Formula & Symmetry & Case & experimental value & Theory & Remark & Maximum zone-center phonon frequency (no LO-TO splitting) [cm-1] \\
\hline
GeSe & - & freestanding sheet & - & DFT-LDA & without LO-TO splitting & 235 \\
Li$_6$O$_2$ClBr & #123 & +1% isotropic strain within the (001) plane & - & GGA-PBEsol & without LO-TO splitting & 582 \\
ordered In$_{0.25}$Ga$_{0.75}$S & #156 & keeping the InGa$_3$Se$_4$ lattice & - & PET-MAD-S 1.6+D3(BJ) (machine-learned potential) & without LO-TO splitting & 321 \\
Ga2AlP2Sb & P3m1 & - & - & GGA-PBE & without LO-TO splitting & 413 \\
NbN & Fm-3m & at 9 GPa & - & GGA-PBEsol & without LO-TO splitting & 437 \\
ZnSiN$_2$ & #156 & - & - & SevenNet-l3i5 (machine-learned potential) & without LO-TO splitting & 1016 \\
wurtzite GaSb & P63mc & - & GaSb (F-43m): highest zone-centre phonon = 226 cm⁻¹ (by Raman scattering, on a bulk sample) & GGA-PBEsol & without LO-TO splitting & 221 \\
CdZn$_3$SeTe$_3$ & #156 & external pressure of 3 GPa & - & GGA-PBEsol & without LO-TO splitting & 213 \\
Y$_2$Sc$_3$N$_5$ & #139 & - & - & MACE-MPA-0 (machine-learned potential) & without LO-TO splitting & 615 \\
Sr$_2$MnVO$_6$ & #225 & - & - & CHGNet 0.3.0 (machine-learned potential) & without LO-TO splitting & 621 \\
Mo$_4$SSe$_4$Te$_3$ & #156 & +1% isotropic strain within the (0001) plane & - & r2SCAN+rVV10 & without LO-TO splitting & 404 \\
HfNb7N8 & P2/m & - & - & PET-OMat-S (machine-learned potential) & without LO-TO splitting & 596 \\